First-principles data

Sc2InGaO6 [Cm] (+1.2% biaxial strain in the (001) plane) was studied in PBEsol, where its lattice constant a equals 11.52 Å, its lattice constant b equals 3.189 Å, its lattice constant c equals 6.789 Å, its density equals 5.142 g/cm³, its mean distance to the nearest neighbour equals 2.002 Å and its shortest distance from Ga to its first shell of neighbours equals 1.893 Å.
In experiments on unstrained InAs (cubic, F-43m), the density is 5.667 g/cm³ (300 K). In experiments on unstrained InAs (wurtzite, P63mc), a = 4.274 Å. wurtzite InAs [P63mc] (-1% biaxial strain in the (11-20) plane) was studied in PBEsol, where its lattice constant a equals 4.275 Å, its lattice constant c equals 6.992 Å, its density equals 5.644 g/cm³, its mean distance to the nearest neighbour equals 2.622 Å, its shortest distance from As to its first shell of neighbours equals 2.622 Å and its longest distance from As to its first shell of neighbours equals 2.630 Å.
ZnCdSSe [P3m1, No. 156] was studied in LDA, where its lattice constant a equals 3.954 Å, its lattice constant c equals 6.641 Å, its density equals 5.334 g/cm³, its mean distance to the nearest neighbour equals 2.405 Å, its shortest distance from Zn to its first shell of neighbours equals 2.372 Å and its longest distance from Zn to its first shell of neighbours equals 2.403 Å.
MoW2TaN4 [P3m1, No. 156] (under biaxial strain of -1.2% in the (0001) plane) was studied in PBEsol, where its lattice constant a equals 2.933 Å, its lattice constant c equals 12.62 Å, its density equals 12.38 g/cm³, its mean distance to the nearest neighbour equals 1.976 Å, its shortest distance from W to its first shell of neighbours equals 1.957 Å and its longest distance from W to its first shell of neighbours equals 2.078 Å.
Experiment gives AlN (wurtzite, P63mc) at ambient pressure a density of 3.25 g/cm³ (300 K). Experiment gives AlN (zincblende, F-43m) at ambient pressure a = 4.38 Å. 3C-AlN (at p = 3 GPa) was studied in PBE, where its lattice constant a equals 4.379 Å, its density equals 3.242 g/cm³ and its mean distance to the nearest neighbour equals 1.896 Å.
Within PBE, WSiC2 [P63mc, No. 186] (under biaxial strain of -1.5% in the (0001) plane) is found to have a lattice constant a of 3.059 Å, a lattice constant c of 11.37 Å, a density of 8.505 g/cm³, a mean distance to the nearest neighbour of 1.930 Å, a shortest distance from W to its first shell of neighbours of 2.039 Å and a longest distance from W to its first shell of neighbours of 2.121 Å.
As measured, WMgSr2O6 (tetragonal perovskite, I4/m) at ambient pressure has a = 5.588 Å (298 K). double perovskite WMgSr2O6 [I4/m, No. 87] (at p = 20 GPa) was studied in PBE, where its lattice constant a equals 5.396 Å, its lattice constant c equals 7.789 Å, its density equals 7.020 g/cm³, its mean distance to the nearest neighbour equals 2.031 Å, its shortest distance from W to its first shell of neighbours equals 1.900 Å and its longest distance from W to its first shell of neighbours equals 1.910 Å.
Al2TaTi [Pmmm, No. 47] was studied in PBEsol, where its lattice constant a equals 2.814 Å, its lattice constant b equals 4.062 Å, its lattice constant c equals 5.615 Å, its density equals 7.317 g/cm³ and its mean distance to the nearest neighbour equals 2.798 Å.
Hf2LaKO6 [Amm2, No. 38] was studied in PBEsol, where its lattice constant a equals 8.219 Å, its lattice constant b equals 5.742 Å, its lattice constant c equals 5.769 Å, its density equals 7.696 g/cm³ and its mean distance to the nearest neighbour equals 2.173 Å.
Within PBEsol, Pd2GeSi [P21] (+1.6% biaxial strain in the (001) plane) is found to have a lattice constant a of 5.031 Å, a lattice constant b of 4.781 Å, a lattice constant c of 4.991 Å, a density of 8.732 g/cm³, a mean distance to the nearest neighbour of 2.501 Å and a shortest distance from Ge to its first shell of neighbours of 2.622 Å.
Within PBEsol, WHf3O8 [Pmmm, No. 47] (under biaxial strain of +2% in the (001) plane) is found to have a lattice constant a of 3.609 Å, a lattice constant b of 5.059 Å, a lattice constant c of 6.950 Å, a density of 11.09 g/cm³, a mean distance to the nearest neighbour of 2.153 Å and a shortest distance from O to its first shell of neighbours of 2.140 Å.
In the lab, Ge (P43212) shows a = 5.93, c = 6.98 Å (γ, tP12, metastable, decompressed from β-Ge) and a density of 5.88 g/cm³ (γ, tP12, metastable, decompressed from high pressure). Within PBE, ST12 Ge is found to have a lattice constant a of 6.025 Å, a lattice constant c of 7.124 Å, a density of 5.596 g/cm³, a mean distance to the nearest neighbour of 2.521 Å and a shortest distance from Ge to another atom of 2.521 Å.
Within PBE, TaTiCSn [Pmm2] (at 10 GPa) is found to have a lattice constant a of 2.961 Å, a lattice constant b of 3.047 Å, a lattice constant c of 7.545 Å, a density of 8.769 g/cm³, a mean distance to the nearest neighbour of 2.206 Å and a mean distance from the Ti site to its 2 nearest neighbours of 1.943 Å.
Within PBE+D3(BJ), Ge2CO2 [I-4m2, No. 119] (under biaxial strain of -1% in the (001) plane) is found to have a lattice constant a of 3.100 Å, a lattice constant c of 12.59 Å, a density of 5.197 g/cm³, a mean distance to the nearest neighbour of 1.840 Å, a shortest distance from O to its first shell of neighbours of 1.817 Å and a longest distance from O to its first shell of neighbours of 1.817 Å.
Within PBE, AlGa2InO6 [Cm, No. 8] is found to have a lattice constant a of 12.59 Å, a lattice constant b of 3.130 Å, a lattice constant c of 5.985 Å, a density of 5.456 g/cm³, a mean distance to the nearest neighbour of 1.902 Å and a β of the conventional cell of 103.2 °.
Measurements on Co2Sn (P63/mmc) at ambient pressure find a = 4.109, c = 5.18 Å (diffraction). Co2Sn [P63/mmc] (at 10 GPa) was studied in PBEsol, where its lattice constant a equals 4.160 Å, its lattice constant c equals 5.041 Å, its density equals 10.40 g/cm³, its mean distance to the nearest neighbour equals 2.441 Å and its mean distance from the Co site to its first shell of neighbours equals 2.644 Å.